First-principles data

* wurtzite cadmium telluride: PBE+D4 calculated energy gap 0.73 eV [experiment: CdTe (P63mc): band gap = 1.47 eV (film, UV-Vis absorption)]
* L12 Ag3In: PET-MAD-S 1.6 (machine-learned potential) cell volume per atom 18.4 Å³/atom [experiment: volume = 17.79 Å³/atom (diffraction)]